Calculated properties

In the lab, In0.8Ga0.2As (alloy, F-43m) shows a highest zone-centre phonon of 250 cm⁻¹ (far-infrared reflectivity).
Task: estimate the PET-MAD-S 1.6 (machine-learned potential) result for In4GaAs5 (I-4) (remark: without LO-TO splitting).
Answer: highest zone-center phonon frequency 233 cm⁻¹

Task: estimate the r2SCAN+D3(BJ) result for Zr3SeS5 (R3) (-0.5% biaxial strain in the (0001) plane).
Answer: theoretical band gap 1.05 eV

Task: estimate the HISS result for Ni2AlGe (P4/mmm).
Answer: density of states within about 0.4 eV of the Fermi level 0.191 states/eV per atom and highest zone-centre vibration of the computed cell 329.9 cm⁻¹

Task: estimate the r2SCAN+SOC result for Ta2Nb2CN (P3m1) (+2% biaxial strain in the (11-20) plane).
Answer: density of states within about 0.2 eV of the Fermi level 0.396 states/eV per atom, energy relative to the unstrained cell 16.91 meV/atom and mean in-plane stress, positive in tension 9.517 GPa

Task: estimate the HSE06+BSE result for LiFeF4 (Cmmm) (+1.6% uniaxial strain along [100]).
Answer: binding energy of the lowest direct exciton 1.893 eV, energy of the lowest bright exciton 2.732 eV and refractive index at 589 nm with excitons 1.675

Task: estimate the PET-OMAD-S (machine-learned potential) result for CdHg2Zn2Se5 (R3m).
Answer: bulk modulus 54 GPa

Task: estimate the optB88-vdW result for Cd2SeTe (P3m1) (remark: doubtful: it includes the strain energy of another functional's geometry).
Answer: formation energy -0.48 eV per atom

Task: estimate the r²SCAN result for CaMnF6 (R-3) (-4.5% uniaxial strain along [0001], other dimensions held).
Answer: net magnetic moment 0.38 μB per atom

Task: estimate the GGA-PBEsol result for PbO2 (I4/m) (-4.5% uniaxial strain along [110], other dimensions held).
Answer: energy relative to the unstrained cell 9.014 meV/atom and uniaxial stress, positive in tension -3.627 GPa

Q: What does HSE give for ScRuNiIn (F-43m)?
A: The elastic constant C44 is 89.15 GPa, the Poisson's ratio (Hill average) is 0.287, the longitudinal speed of sound in a polycrystal is 5.464 km/s, the transverse speed of sound in a polycrystal is 2.988 km/s and the elastic Debye temperature is 396.1 K.

Task: estimate the r2SCAN+rVV10 result for Nb3Se2Te4 (P3m1) (at 2 GPa).
Answer: volume 24.9 Å³ per atom

Q: What does r²SCAN give for CsKWO2F4 (Cm)?
A: The highest zone-centre vibration of the computed cell is 881.3 cm⁻¹ and the energy of mixing from Cs2WO2F4 and K2WO2F4 in the C2/m structure is 14.51 meV/atom.

Q: What does HSE give for full-Heusler CrCo2Al?
A: The volume is 11.5 Å³ per atom.

Task: estimate the r²SCAN result for Ga3Al2N4P (Cm).
Answer: formation energy -0.84 eV per atom

Q: What does BEEF-vdW give for Ag4Zn (Immm) (remark: without LO-TO splitting)?
A: The highest zone-center phonon frequency is 144 cm⁻¹.

Task: estimate the TM result for CoRh7 (Fm-3m) (remark: not the ground state).
Answer: density of states within about 0.2 eV of the Fermi level 1.194 states/eV per atom, spin polarisation near the Fermi level -1.19 % and largest spin moment on one atom 2.092 μB

Task: estimate the r²SCAN result for Mg4ZnS3Se2 (R3m) (-0.5% biaxial strain in the (0001) plane).
Answer: strain normal to the (0001) plane 0.363 %

Task: estimate the DFT-LDA result for LiAgTaNbO6 (R3).
Answer: bulk modulus 152 GPa

Q: What does RPA@r2SCAN give for Sr2TiPtO6 (I4/m)?
A: The formation energy is -2.54 eV per atom.

Q: What does HSE give for Pb2HgSnSe4 (P2/m)?
A: The volume is 27.3 Å³ per atom.

Task: estimate the MACE-MPA-0 (machine-learned potential) result for Cu3AlGa2O6 (C2/m).
Answer: bulk modulus 142 GPa

Q: What does HSE give for Pb3CdTeS3 (Pmmm)?
A: The volume is 27.3 Å³ per atom.

Task: estimate the r2SCAN+SOC result for Sr2Pd2Au2SiGe3 (C2).
Answer: volume 20.2 Å³ per atom

Task: estimate the GGA-PBEsol result for Ba2SnO4 (barium orthostannate) (Fddd).
Answer: lowest optical phonon at the zone centre (negative if imaginary) 46.06 cm⁻¹, mean electronic relative permittivity 3.691 and long-wavelength refractive index (mean over directions) 1.921